Calculated properties

At the GGA-PBEsol level, YPd2Si2 [I4/mmm] shows a density of 7.144 g cm⁻³, an average distance from each atom to its closest neighbor of 2.526 angstrom, a length of lattice vector a of 4.096 angstrom, a unit-cell parameter c of 9.916 angstrom and a mean distance d_avg of the 16 nearest atoms from the Y site of 3.168 angstrom. Experimentally, YPd2Si2 (I4/mmm) has a = 4.128, c = 9.857 Å (powder, X-ray diffraction).
At the r2SCAN meta-GGA level, Sr6Ag3Al2Sn [C2, #5] shows a density of 4.265 g cm⁻³, an average distance from each atom to its closest neighbor of 2.997 angstrom, a length of lattice vector a of 10.78 angstrom, a unit-cell parameter b of 11.71 angstrom, a unit-cell parameter c of 6.731 angstrom and an interaxial angle β in the conventional cell of 110.5 degrees.
At the r2SCAN meta-GGA level, Ru4Ni3PdP4 [P-43m, #215] shows a density of 8.528 g cm⁻³, an average distance from each atom to its closest neighbor of 2.324 angstrom, a length of lattice vector a of 5.404 angstrom, an avg. distance from Pd to its 4 NNs of 2.390 angstrom and an avg. distance from Ni to its 4 NNs of 2.324 angstrom.
At the r2SCAN meta-GGA level, PdAlO2 [P63/mmc] shows a density of 6.627 g cm⁻³, an average distance from each atom to its closest neighbor of 1.928 angstrom, a length of lattice vector a of 2.830 angstrom, a unit-cell parameter c of 11.95 angstrom and a mean distance d_avg of the 6 nearest atoms from the Al site of 1.895 angstrom.